{"formula": "Tl2MnPdF6", "sg": "P4/mmm", "xc": "DFT-HSE06", "average volume per atom [Å³/atom]": 15.9}
{"formula": "monoclinic Be2 Gd2 O5", "sg": "C2/c", "xc": "DFT-PBE", "average volume per atom [Å³/atom]": 10.8}
{"formula": "trigonal H1 Mn2", "sg": "P-3m1", "xc": "DFT-PBE", "average volume per atom [Å³/atom]": 7.7}
{"formula": "monoclinic Ag1 Br6 K1 Pd1", "sg": "P21", "xc": "r²SCAN+rVV10", "average volume per atom [Å³/atom]": 27.8}
{"formula": "CsCrBr3", "sg": "C2/c", "xc": "r²SCAN+U", "average volume per atom [Å³/atom]": 33.3, "expt.": "CsCrBr3 (P63mc): volume = 32.44 Å³/atom (diffraction)"}
{"formula": "tetragonal Hf2 In5", "sg": "P4/mbm", "xc": "DFT-r2SCAN", "average volume per atom [Å³/atom]": 23.2}
{"formula": "orthorhombic Ca1 O6 Sc2 Th1", "sg": "Pmn21", "xc": "DFT-r2SCAN", "average volume per atom [Å³/atom]": 12.8}
{"formula": "CoRuSi2", "sg": "P21", "xc": "DFT-r2SCAN", "average volume per atom [Å³/atom]": 12.0}
{"formula": "zabuyelite (Li2CO3)", "xc": "PBE0", "average volume per atom [Å³/atom]": 9.8, "expt.": "volume = 9.74 Å³/atom (diffraction)"}
{"formula": "trigonal La2 Rb2 S6 Ti1", "sg": "P-31m", "xc": "r²SCAN+rVV10", "average volume per atom [Å³/atom]": 29.3}
{"formula": "orthorhombic Fe1 K3 O4", "sg": "Pnma", "xc": "r²SCAN+U", "average volume per atom [Å³/atom]": 17.0, "expt.": "volume = 17.15 Å³/atom (diffraction)"}
{"formula": "tetragonal Ag1 N1 Se1 Th1", "sg": "P4/nmm", "xc": "HSEsol", "average volume per atom [Å³/atom]": 19.2}
{"formula": "orthorhombic Cl2 Sb1 Te2 Y3", "sg": "Cmmm", "xc": "r²SCAN+rVV10", "average volume per atom [Å³/atom]": 31.1}
{"formula": "Y3Mg2N4Cl", "sg": "R-3m", "xc": "DFT-r2SCAN", "average volume per atom [Å³/atom]": 15.4}
{"formula": "cubic Ge6 Ru7 U4", "sg": "Im-3m", "xc": "DFT-PBE", "average volume per atom [Å³/atom]": 16.9}
{"formula": "orthorhombic Ba1 Fe2 Se1 Te2", "sg": "Amm2", "xc": "DFT-r2SCAN", "average volume per atom [Å³/atom]": 29.5}